First-principles data

1. CoFe (Cm), +0.8% uniaxial strain along [100]: MEAM (force field) volume 12 Å^3/atom; vs measured: unstrained CoFe (Pm-3m): volume 11.66 Å³/atom (diffraction)
2. monoclinic ordered WVGe₁.₅Si₂.₅ (Pm): optB88-vdW volume 14 Å^3/atom
3. tetragonal ordered Zn₀.₅Cd₀.₅Te (I4̄2d): bond-order (force field) volume 31 Å^3/atom
4. monoclinic In₃Sb₃SeTe₈ (Cm), (001)-plane biaxial strain: -1.6%: PBE+D3(BJ) volume 30 Å^3/atom
5. rhombohedral ordered GeSe₀.₅Te₀.₅ (R3̄m): PET-MAD-S 1.6 (machine-learned potential) volume 25 Å^3/atom
6. defect chalcopyrite ZnGa₂Se₄: PET-OMAD-S (machine-learned potential) volume 24 Å^3/atom
7. tetragonal TiO₂ (P4₂/nmc), under 16 GPa: PBE volume 9 Å^3/atom; vs measured: TiO2 (P42/mnm) at ambient pressure: volume 10.39 Å³/atom (300 K, diffraction)
8. hexagonal close-packed La, initially HCP: LDA volume 35 Å^3/atom; vs measured: La (Fm-3m): volume 37.03 Å³/atom (diffraction)
9. TiN, (001)-plane biaxial strain: +2%: RPBE volume 10 Å^3/atom; vs measured: unstrained TiN (Fm-3m): volume 9.49 Å³/atom (diffraction)
10. Sn3SiGe4 (Cm), -0.5% biaxial strain in the (001) plane: PBE volume 28 Å^3/atom
11. trigonal Ga₅BAs₆ (P3m1): GFN1-xTB (tight binding) volume 22 Å^3/atom
12. AuCrTe2 (P-3m1), -1% biaxial strain in the (11-20) plane: PET-OMat-S (machine-learned potential) volume 24 Å^3/atom
13. BaCaHf2O6 (I-42m), at 1.5 GPa: r2SCAN+D3(BJ)-ATM volume 14 Å^3/atom
14. tetragonal K₂MgCrF₆ (I4/mmm), under 5 GPa: PBE volume 13 Å^3/atom
15. monoclinic Cd₂ZnTe₃ (Cm), Imm2 ordering: PBEsol volume 32 Å^3/atom
16. Cu2NiIn (F-43m): PBE volume 14 Å^3/atom
17. orthorhombic ordered Hf₀.₇₅Zr₀.₂₅O₂ (Amm2): PBE volume 11 Å^3/atom
18. monoclinic NiPS₃ (C2/m), (001)-plane biaxial strain: +1%: rev-vdW-DF2 volume 18 Å^3/atom
19. monoclinic ordered PdGe₀.₂₅Si₀.₇₅ (Pm), (001)-plane biaxial strain: +1.2%: PBEsol volume 15 Å^3/atom
20. Cs (Im-3m): r2SCAN volume 122 Å^3/atom; vs measured: volume 110.45 Å³/atom (5 K, diffraction)
21. GaAlNP (P3m1): LDA volume 15 Å^3/atom
22. Cs2AgYCl6 (Fm-3m): PET-OMAD-S+D3(BJ) (machine-learned potential) volume 28 Å^3/atom
23. Cs2SiTe4 (P-1): PET-MAD-S 1.6 (machine-learned potential) volume 45 Å^3/atom
24. trigonal Pb₂V₂Te₅ (P3̄m1): rVV10 volume 30 Å^3/atom
25. monoclinic Ga₅AlNAs₅ (Pm): PBE volume 21 Å^3/atom
26. monoclinic Li₄NiPdAs₄ (C2/m), (001)-plane biaxial strain: +1%: LDA volume 17 Å^3/atom
27. trigonal ordered Mg₀.₅Cd₀.₅Te (P3m1): PET-OMAD-S (machine-learned potential) volume 34 Å^3/atom
28. rock-salt LaSe: LDA volume 27 Å^3/atom; vs measured: volume 27.65 Å³/atom (diffraction)
29. Pt3Cu2Hg3 (P4mm), -0.5% biaxial strain in the (001) plane: PET-MAD-S 1.6 (machine-learned potential) volume 17 Å^3/atom
30. Ge3Si (P-6m2), -1.5% uniaxial strain along [0001]: PET-OMAD-S (machine-learned potential) volume 22 Å^3/atom
31. W2S3Se (Cm), -0.5% uniaxial strain along [010]: PBE+D3(BJ) volume 18 Å^3/atom
32. rhombohedral ordered Mg₀.₅Zn₀.₅TiO₃ (R3): rigid-ion Morse (force field) volume 10 Å^3/atom